Superconducting temperature: calculated and measured

LaIrSi3 (I4mm)
- calculated, anisotropic Eliashberg theory in r2SCAN: 0.8 K
- calculated, isotropic Eliashberg theory in r2SCAN: 0.6 K
- expt.: 0.72 K (from the heat capacity's jump, on a polycrystal)
- expt.: 0.9 K

A15 Ti3Sb
- calculated, anisotropic Eliashberg theory in PBEsol: 19.5 K
- calculated, isotropic Eliashberg theory in PBEsol: 19.9 K
- expt.: 5.8 K
- expt.: 5.7 K (A15)

RhBi3 (Pnma)
- calculated, Eliashberg theory (on r2SCAN's linear response, with PBEsol's spin-orbit correction), by isotropic Eliashberg theory: 2.4 K
- expt.: 3.2 K (NiB3 type, orthorhombic)

C15 LuRh2 (Fd-3m)
- calculated, isotropic Eliashberg theory in r2SCAN: 0 K
- calculated, r²SCAN: 0 K
- calculated, anisotropic Eliashberg theory in r2SCAN: 0 K
- expt.: 1.27 K (C15)
- expt.: 1.3 K (Laves)